Simulation summary

MS2 predicts that PdMn (space group P4/mmm, No. 123) has a magnetic moment of 0.00 μB/atom.
DFT-PBEsol gives Ge2MnReO6 (space group Fm-3m, No. 225) (remark: doubtful) a magnetic moment of 0.14 μB/atom.
DFT-PBEsol gives FeCo4Ni8 (space group C2/m, No. 12) a magnetic moment of 1.10 μB/atom.
DFT (r2SCAN) predicts that Co3Ir3Al5Ge (space group Cmm2) has a magnetic moment of 0.17 μB/atom.
hybrid DFT (HSE06) gives HfCrRuAl (space group F-43m, No. 216) (spins up-up-down-down) a magnetic moment of 0.00 μB/atom.
As measured, Ca2CrSbO6 (P21/c) has a saturation moment per atom of 0.236 μB (powder, 5 K, magnetometry). DFT-PBEsol predicts that Ca2CrSbO6 (space group C2/m, No. 12) (spins up-up-down) has a magnetic moment of 0.10 μB/atom.
DFT-PBEsol gives SrMoF6 (space group R-3m, No. 166) a magnetic moment of 0.25 μB/atom.
DFT-PBEsol gives V2Sn3SSe9 (space group P3m1) (on the lattice of Ta2Sn3SSe9) a magnetic moment of 0.14 μB/atom.